Calculated properties

- hexagonal Co-Zn compound CoZn$_{3}$ in P6$_{3}$/mmc: r2SCAN largest atomic magnetic moment 1.50 μB, J$_{s}$ 0.00 T, magnitude of the spin polarisation P at the Fermi energy 0.00 %, energy change from FM to the most stable non-FM ordering -68 meV per magnetic atom
- monoclinic Cu$_{16}$Hg$_{7}$OsSi$_{8}$Te$_{24}$S$_{8}$ in Cm: r2SCAN+rVV10 total magnetic moment per atom 0.0 μB/atom
- PtZnGa in P63/mmc: r2SCAN calculated energy gap 0.0 eV
- hexagonal thallium molybdenum telluride (TlMo$_{3}$Te$_{3}$) in P6$_{3}$/m, (21$\bar{3}$0) surface plane: PBEsol surface energy γ 0.2 J m⁻²
- tetragonal hafnium nickel silicide (HfNi$_{2}$Si$_{3}$) in I4/mmm, (114) surface plane: RPBE ΔE_H (RPBE) -0.692 eV, ΔE$_{ads}$(CO) at the RPBE level -1.46 eV, E$_{ads}$(H) − E$_{ads}$(CO) (RPBE) 0.77 eV
- TiSi2-type titanium digermanide, compare: mixture: PBEsol volume V from the PBE functional revised for solids (PBEsol) 15.49 Å^3/atom, energy of formation ΔE$_{f}$ (GGA-PBEsol) -0.519 eV per atom; vs experiment: volume = 15.97 Å³/atom (diffraction)
- Ca3InP3 in Pnma: HSE06 calculated energy gap 1.6 eV
- monoclinic barium disulfide in C2/c: derived from HSE06, and from the study of self-trapping (r2SCAN+rVV10, with the carrier's self-interaction removed), with any spin-orbit correction calculated E$_{g}$ (incl. any SOC shift) − STH level depth 2.10 eV
- orthorhombic zirconium bismuth telluride (Zr$_{3}$Bi$_{2}$Te) in Cmcm, (010) surface plane: r2SCAN (remark: on (010), next to Zr) r2SCAN energy of H$_{2}$O fragments coadsorbed on neighboring sites -3.41 eV
- RbAlO2 in I-42d: r2SCAN r2SCAN electronic dielectric constant 2.71
- tetragonal lithium copper indium selenide (LiCuIn$_{2}$Se$_{4}$) in I$\bar{4}$, (211) surface plane: r2SCAN+rVV10 surface energy γ 0.7 J m⁻²
- monoclinic thallium manganese chloride (Tl$_{2}$MnCl$_{4}$) in P2$_{1}$/m: r2SCAN+rVV10 formation energy per atom -1.4 eV per atom
- orthorhombic Ca-Au-Cd compound CaAuCd in Pnma, (210) surface plane: r2SCAN work function Φ 3.4 eV
- hexagonal Pr$_{3}$NbO$_{4}$Cl$_{6}$ in P6$_{3}$/m: HSE06 (remark: 4f levels left out) calculated energy gap 4.5 eV
- Sc10In3Te3 in P-62m: PBEsol formation energy per atom -0.7 eV per atom
- monoclinic Ba-Sr-Ag compound Ba$_{3}$SrAg$_{4}$ in Pm: r2SCAN average volume per atom 35 Å^3/atom
- triclinic gallium tantalum vanadium fluoride (Ga$_{8}$Ta$_{7}$VF$_{48}$) in P1: r2SCAN total magnetic moment per atom 0.0 μB/atom
- La3GaTe2 in Fddd: r2SCAN+rVV10 shear modulus 28 GPa, Young's modulus 72 GPa
- trigonal bismuth copper scandium oxide (BiCu$_{18}$Sc$_{17}$O$_{36}$) in P$\bar{3}$m1: r2SCANh total magnetic moment per atom 0.0 μB/atom
- tetragonal gallium iridium oxide (GaIr$_{2}$O$_{6}$) in P$\bar{4}$2$_{1}$m: r2SCAN shear modulus 108 GPa, Young's modulus 284 GPa
- monoclinic diphosphorus tetroxide in C2/c, (11$\bar{1}$) surface plane: r2SCAN+rVV10 surface energy γ 0.1 J m⁻²
- orthorhombic lanthanum nickel boride (LaNi$_{3}$B) in Imma, (121) surface plane, without spin polarization: r2SCAN work function Φ 3.7 eV
- monoclinic barium scandium chloride (BaScCl$_{5}$) in C2/c, (132) surface plane: r2SCAN (remark: perhaps lowered by a distortion) surface energy γ 0.2 J m⁻²
- orthorhombic Sr-Ca-Cu compound SrCa$_{2}$Cu$_{2}$ in Cmc2$_{1}$: r2SCAN crystallographic density D$_{x}$ 3.28 g/cc, energy relative to competing phases 20 meV/atom, cohesive energy per atom 2.82 eV per atom, electronic density of states at the Fermi level N(E$_{F}$) 0.62 per eV per atom
- Heusler Ni$_{2}$HfAl, (331) surface plane, without spin polarization: PBEsol work function Φ 4.3 eV
- CaAuIn in Pnma: r2SCAN+rVV10 formation energy per atom -0.8 eV per atom
- trigonal La-Au-Sn compound La$_{2}$Au$_{6}$Sn in P$\bar{3}$m1, neutral tin vacancy defect, Sn-rich limit: r2SCAN ΔE$_{f}$ 1.3 eV
- triclinic Ca$_{23}$Ge$_{4}$AsO$_{32}$ in P1: r2SCAN crystallographic density D$_{x}$ 3.57 g/cc, energy relative to competing phases 118 meV/atom, cohesive energy per atom 5.46 eV per atom
- tetragonal scandium nickel silicide (ScNi$_{2}$Si$_{2}$) in I4/mmm: r2SCAN average volume per atom 14 Å^3/atom
- Bi2MnTe4 in R-3m: rev-vdW-DF2 average volume per atom 32 Å^3/atom; vs experiment: volume = 31.69 Å³/atom (diffraction)
- rhombohedral ZnGaPS in R3m: r2SCAN formation energy per atom -0.7 eV per atom
- monoclinic yttrium copper manganese oxide (Y$_{7}$Cu$_{16}$MnO$_{32}$) in C2: r2SCAN+U average volume per atom 11 Å^3/atom